Simulation summary

[HSE06] alpha-Fe2O3 [R-3c], +3.38% shear strain between [11-20] and [0001]: calculated bandgap = 2.18 eV [measured: unstrained Fe2O3 (hematite (alpha), R-3c): band gap 2.03 eV (powder, UV-vis diffuse reflectance)]
[PET-OMat-S (machine-learned potential)] chalcopyrite silver aluminum telluride: Voigt–Reuss–Hill shear modulus = 16.20 GPa, E_Hill = 43.08 GPa, elastic stiffness c11 = 57.16 GPa, elastic stiffness c12 = 36.35 GPa, elastic stiffness c13 = 35.16 GPa, elastic stiffness c33 = 52.85 GPa